Calculated properties

SrMnIrP2 (I-4m2) was studied in HSE06, where its calculated band gap equals 0.00 eV.
Si$_3$Ge$_7$ (R3m) (+2% biaxial (0001) strain at constant perpendicular cell length) was studied in HSE06, where its calculated band gap equals 0.76 eV.
In experiments on unstrained Sb2Se3 (Pnma), the volume is 26.92 Å³/atom (diffraction). Within r2SCAN+D3(BJ), antimonselite (antimony(III) selenide) (biaxial ε$_∥$ = -2%, (010) plane) is found to have a volume of 26.9 Å³/atom.
Within MACE-MPA-0 (machine-learned potential), YNiGa (P-6m2) is found to have a volume of 18.9 Å³/atom.
Within HSE06+D3(BJ), LuH$_2$Cl (R-3m) (lattice fixed to that of LuH$_2$Br) is found to have a calculated band gap of 2.51 eV.
SrCoS2O8 (C2/m) was studied in r2SCAN+rVV10 (remark: doubtful), where its hole mass (harmonic mean over directions) equals 7.981 m_e.
Within r2SCAN, TiVI6 (P-31m) (remark: not the ground state; doubtful: the gap is so narrow that the bands may be crossed or inverted) is found to have a calculated band gap of 0.14 eV.
Within PBEsol, Cs$_3$KH$_4$O$_4$ (P1) is found to have an electron effective mass of 0.37 m_e.
VTaP$_2$ (Imm2) was studied in PET-MAD-S 1.6 (machine-learned potential), where its lowest optical phonon at the zone centre (negative if imaginary) equals 169.0 cm⁻¹.
Pd2Cl3F5 (Cm) was studied in r2SCAN, where its volume equals 16.1 Å³/atom.
Within PBEsol, BeCdGe$_2$As$_4$ (I-4) (+2% axial strain in the [001] direction) is found to have a lowest optical phonon at the zone centre (negative if imaginary) of 64.45 cm⁻¹.
Within PBE0+SOC, SrAg$_2$S$_2$ (P-3m1) is found to have a calculated smallest direct gap of 2.582 eV.